Calculated properties

1. bismuth sulphide (Bi2S3), free-standing 2D crystal, same cell size and shape as Bi2Se3: HSEsol computed lowest direct bandgap 1.902 eV
2. AsTaF8 (space group Cmmm), at 2 GPa: optB88-vdW computed lowest direct bandgap 2.763 eV
3. Zr3Si3N8 (space group R3): HSE06@PBE computed lowest direct bandgap 3.856 eV
4. InGaN2 (space group P3m1): HSEsol computed lowest direct bandgap 1.276 eV; vs lab value: In0.5Ga0.5N (alloy, wurtzite, P63mc): band gap = 1.75 eV (film, 295 K, optical absorption)
5. ScAlIn2N4 (space group P2/m), +2% (001) biaxial strain: PBE computed lowest direct bandgap 0.879 eV
6. ordered Sc0.5Al0.5N (space group P4/mmm), +3% (100) biaxial strain, out-of-plane dimension fixed: HSE06 computed lowest direct bandgap 1.833 eV
7. SiGe5P8 (space group Pm), at 4 GPa: PBE0 computed lowest direct bandgap 1.122 eV
8. CsCdIBr2 (space group P4/mmm): r²SCAN+D3(BJ) computed lowest direct bandgap 1.243 eV
9. SnGeSi2O8 (space group P1), +1.6% uniaxial strain along [001], other dimensions held: PBEsol computed lowest direct bandgap 2.851 eV
10. cobaltous fluoride (CoF2) (space group P42/mnm), -3.6% (001) biaxial strain: HSE06 computed lowest direct bandgap 4.965 eV, maximum site-projected spin moment 2.768 μB; vs lab value: unstrained CoF2 (P42/mnm): ordered moment = 2.57 μB (for Co, at a low temperature)
11. carborundum (SiC) (space group P3m1), +1.5% (0001) biaxial strain, out-of-plane dimension fixed: PBE0@PBE computed lowest direct bandgap 4.538 eV; vs lab value: unstrained SiC (3C, F-43m): smallest direct gap = 6.0 eV (298 K)
12. AlB3N4 (space group Imm2): HSE06 computed lowest direct bandgap 4.172 eV
13. nickel hexathiohypodiphosphate (NiPS3) (space group C2/m), -1% (001) biaxial strain: HSE06 computed lowest direct bandgap 2.989 eV, maximum site-projected spin moment 1.484 μB; vs lab value: NiPS3 (C2/m): optical gap = 1.8 eV (roughly, the onset of absorption above weak d–d peaks, between 10 and 400 K, by spectroscopic ellipsometry, on a single crystal); unstrained NiPS3 (C2/m): ordered moment = 1.05 μB (for Ni, by neutron diffraction)
14. gallium monotelluride (GaTe), free-standing 2D crystal: WC computed lowest direct bandgap 1.622 eV
15. ordered MoS1.25Se0.75 (space group Pm), +1.6% (001) biaxial strain, out-of-plane dimension fixed: GFN1-xTB (tight binding) computed lowest direct bandgap 1.307 eV
16. ordered Mg0.5Zn0.5O (space group Cm), -1% [100] uniaxial strain: PBE computed lowest direct bandgap 1.947 eV; vs lab value: Mg0.5Zn0.5O (alloy, P63mc): band gap = 4.5 eV (film)
17. Mo4S7Se (space group Pm): LDA computed lowest direct bandgap 1.272 eV
18. Li4GeCO6 (space group C2), under 16 GPa: AM05 computed lowest direct bandgap 4.578 eV
19. Cd4S2TeSe (space group P-4m2): HSE06@PBE computed lowest direct bandgap 1.219 eV
20. thallium monochloride (TlCl) (space group Fm-3m): HSE06@PBE computed lowest direct bandgap 3.251 eV; vs lab value: TlCl (CsCl structure, Pm-3m): smallest direct gap = 3.41 eV (4.2 K, X6+ to X6-)
21. GaAl2N3 (space group Cmc21): HSE06@PBE computed lowest direct bandgap 4.693 eV; vs lab value: GaAl2N3 (alloy, P63mc): band gap = 4.87 eV (film, optical transmittance and reflectance)
22. Cd5SnS2Se4 (space group P3m1): r²SCAN+D3(BJ) computed lowest direct bandgap 1.133 eV
23. InGaAlAs3 (space group Cm), +1% [001] uniaxial strain: HSE06@PBE computed lowest direct bandgap 1.238 eV
24. hafnium(IV) silicate (HfSiO4) (space group I-4m2), +0.75% (001) biaxial strain: PBE computed lowest direct bandgap 4.212 eV
25. BiSbSe2Te (space group R3m): B3LYP computed lowest direct bandgap 1.000 eV; vs lab value: BiSbSe2Te (tetradymite solid solution, R-3m): band gap = 0.3 eV (77 K, scanning tunneling spectroscopy)
26. GaAlPSb (space group R3m), -1.5% biaxial strain in the (10-10) plane: r2SCAN computed lowest direct bandgap 0.751 eV
27. InGa2N3 (space group I-4m2): PBE computed lowest direct bandgap 0.476 eV
28. Ga5AlP5As (space group Cm), -1% (001) biaxial strain: HSE06@PBE computed lowest direct bandgap 1.574 eV
29. Ba2SrTi3O9 (space group Cmmm), under 20 GPa: LDA computed lowest direct bandgap 1.979 eV
30. CdZn3S2Te2 (space group Cmm2): HSE06@PBE computed lowest direct bandgap 1.495 eV
31. silicon(IV) oxide (SiO2) (space group P6222), under 9 GPa: PBE+D3(BJ) computed lowest direct bandgap 5.933 eV; vs lab value: SiO2 (P42/mnm) at ambient pressure: optical gap = 8.75 eV (single crystal, 290 K, optical absorption threshold)
32. ZrS2 (space group P21/c), -0.8% biaxial strain in the (010) plane: PBEsol computed lowest direct bandgap 0.814 eV